formula  space group  system  theory  remark  result  experimental value
ZrNb₃Se₈  R-3m  -2.4% isotropic strain within the (0001) plane  r2SCAN+rVV10  -  a 6.948 Å; unit-cell parameter c 19.49 Å; density 6.124 g cm⁻³; mean nearest-neighbour (NN) spacing 2.602 Å; shortest center-to-vertex distance in the Se coordination polyhedron 2.598 Å; maximum first-shell bond length around selenium 2.645 Å  -
InGa₂  I4/mmm  -  r2SCAN  -  a 3.141 Å; unit-cell parameter c 12.60 Å; density 6.791 g cm⁻³; mean nearest-neighbour (NN) spacing 2.951 Å; shortest center-to-vertex distance in the In coordination polyhedron 3.141 Å; maximum first-shell bond length around indium 3.163 Å  -
tetragonal CaWO₄  -  +1.5% [001] uniaxial strain  r2SCAN  -  a 5.241 Å; unit-cell parameter c 11.53 Å; density 6.037 g cm⁻³; mean nearest-neighbour (NN) spacing 1.910 Å; shortest center-to-vertex distance in the O coordination polyhedron 1.799 Å; maximum first-shell bond length around oxygen 1.799 Å  unstrained CaWO4 (scheelite, I41/a): a = 5.243, c = 11.376 Å (single crystal, single-crystal X-ray diffraction), density 6.01 g/cm³
Li₂BaCd₂Ge₂  R-3m  -2% [1-100] uniaxial strain  PBEsol  -  a 4.491 Å; unit-cell parameter c 25.91 Å; density 5.664 g cm⁻³; mean nearest-neighbour (NN) spacing 2.784 Å; shortest center-to-vertex distance in the Cd coordination polyhedron 2.658 Å; maximum first-shell bond length around cadmium 2.788 Å  unstrained Li2BaCd2Ge2 (R-3m): a = 4.593, c = 26.119 Å (single crystal, 200 K, single-crystal X-ray diffraction)
Al₃Cu₄  I4/mmm  +1% [001] uniaxial strain  r2SCAN  -  a 3.088 Å; unit-cell parameter c 18.82 Å; density 6.203 g cm⁻³; mean nearest-neighbour (NN) spacing 2.522 Å; shortest center-to-vertex distance in the Al coordination polyhedron 2.496 Å; maximum first-shell bond length around aluminum 3.088 Å  unstrained Al3Cu4 (ζ): density 5.6 g/cm³
MgHf2Ni4Al  P-3m1  -  r2SCAN  -  a 4.108 Å; unit-cell parameter c 7.950 Å; density 9.189 g cm⁻³; mean nearest-neighbour (NN) spacing 2.516 Å; shortest center-to-vertex distance in the Ni coordination polyhedron 2.469 Å; maximum first-shell bond length around nickel 2.789 Å  -
Ca₂Au₂Cu₃  C2/m  +1.2% [001] uniaxial strain  r2SCAN  -  a 10.04 Å; unit-cell edge length b 4.375 Å; unit-cell parameter c 6.493 Å; density 8.330 g cm⁻³; mean nearest-neighbour (NN) spacing 2.679 Å; shortest center-to-vertex distance in the Cu coordination polyhedron 2.512 Å  -
cubic perovskite LaGaO₃  -  -  HSE06  -  a 3.873 Å; density 7.334 g cm⁻³; mean nearest-neighbour (NN) spacing 2.097 Å  LaGaO3 (perovskite, Pnma): density 7.208 g/cm³ (from unit-cell volume)
Cr₂AuN  Pmmn  -  PBEsol  not the ground state; doubtful  a 2.810 Å; unit-cell edge length b 3.890 Å; unit-cell parameter c 8.179 Å; density 11.70 g cm⁻³; mean nearest-neighbour (NN) spacing 2.085 Å  -
W₆PtRh  P4/mmm  +1% [001] uniaxial strain  r2SCAN  -  a 3.946 Å; unit-cell parameter c 8.001 Å; density 18.68 g cm⁻³; mean nearest-neighbour (NN) spacing 2.790 Å; shortest center-to-vertex distance in the W coordination polyhedron 2.790 Å; maximum first-shell bond length around tungsten 2.818 Å  -
Ti₂NiZn₅  I4/mmm  -  r2SCAN  -  a 3.874 Å; unit-cell parameter c 14.78 Å; density 7.207 g cm⁻³; mean nearest-neighbour (NN) spacing 2.610 Å  -
CoIn₂GeO₆  R3  -  r2SCAN  -  a 5.275 Å; unit-cell parameter c 13.88 Å; density 6.813 g cm⁻³; mean nearest-neighbour (NN) spacing 1.969 Å  -
Au2InSb  Pm  -  r2SCAN  -  a 4.133 Å; unit-cell edge length b 3.953 Å; unit-cell parameter c 5.582 Å; density 11.85 g cm⁻³; mean nearest-neighbour (NN) spacing 2.803 Å  -
Y₂TaN₃O  Immm  under an applied pressure of 10 GPa  HSE06  -  a 3.820 Å; unit-cell edge length b 3.918 Å; unit-cell parameter c 12.06 Å; density 7.673 g cm⁻³; mean nearest-neighbour (NN) spacing 2.030 Å; shortest center-to-vertex distance in the Y coordination polyhedron 2.152 Å  -
TaNb₂MoC₄  Cm  -  r2SCAN  -  a 10.39 Å; unit-cell edge length b 3.141 Å; unit-cell parameter c 5.482 Å; density 9.623 g cm⁻³; mean nearest-neighbour (NN) spacing 2.194 Å; lattice parameter β (conventional cell) 100.0 °  -
half-Heusler DyAuPb  -  -  PBEsol  -  a 6.777 Å; density 12.09 g cm⁻³; mean nearest-neighbour (NN) spacing 2.935 Å  a = 6.728 Å (diffraction)
ordered Al₀.₇₅Ga₀.₂₅O  C2  -2% isotropic strain within the (001) plane  HSE06  -  a 4.895 Å; unit-cell edge length b 8.125 Å; unit-cell parameter c 5.015 Å; density 3.610 g cm⁻³; mean nearest-neighbour (NN) spacing 1.879 Å; shortest center-to-vertex distance in the Al coordination polyhedron 1.840 Å  -
CrV₂MoO₆  R3  -  PBEsol  -  a 4.735 Å; unit-cell parameter c 14.81 Å; density 5.992 g cm⁻³; mean nearest-neighbour (NN) spacing 1.947 Å; shortest center-to-vertex distance in the Cr coordination polyhedron 1.928 Å; maximum first-shell bond length around chromium 1.995 Å  -
CsCl-type PdIn  -  +1.5% isotropic strain within the (111) plane  r2SCAN  -  a 3.290 Å; density 10.32 g cm⁻³; mean nearest-neighbour (NN) spacing 2.796 Å; shortest center-to-vertex distance in the In coordination polyhedron 2.796 Å; maximum first-shell bond length around indium 2.867 Å; strain along the (111) plane normal -1.332 %  unstrained PdIn (Pm-3m): a = 3.243 Å
Fe₂PtNiN  P4/mmm  under an applied pressure of 15 GPa  PBEsol  -  a 3.725 Å; unit-cell parameter c 3.721 Å; density 12.21 g cm⁻³; mean nearest-neighbour (NN) spacing 2.016 Å; shortest center-to-vertex distance in the N coordination polyhedron 1.860 Å; maximum first-shell bond length around nitrogen 1.862 Å  -
LaAlS₃  R-3c  +3% [1-100] uniaxial strain  HSE06  -  a 6.873 Å; unit-cell parameter c 15.40 Å; density 4.239 g cm⁻³; mean nearest-neighbour (NN) spacing 2.470 Å; shortest center-to-vertex distance in the S coordination polyhedron 2.358 Å; maximum first-shell bond length around sulfur 2.447 Å  -
InGa₃Al₂N₆  C222  -3% isotropic strain within the (001) plane  r2SCAN  -  a 4.402 Å; unit-cell edge length b 13.20 Å; unit-cell parameter c 4.680 Å; density 5.642 g cm⁻³; mean nearest-neighbour (NN) spacing 1.916 Å; shortest center-to-vertex distance in the N coordination polyhedron 1.881 Å  -
Zn₅In₂S₈  I-4m2  -  HSE06  -  a 7.728 Å; unit-cell parameter c 11.00 Å; density 4.109 g cm⁻³; mean nearest-neighbour (NN) spacing 2.345 Å; shortest center-to-vertex distance in the S coordination polyhedron 2.313 Å; maximum first-shell bond length around sulfur 2.510 Å  -
Cu₃AuSn₆  R-3m  -1% [0001] uniaxial strain  r2SCAN  -  a 4.416 Å; unit-cell parameter c 38.07 Å; density 8.523 g cm⁻³; mean nearest-neighbour (NN) spacing 2.715 Å; shortest center-to-vertex distance in the Au coordination polyhedron 2.629 Å; maximum first-shell bond length around gold 2.889 Å  -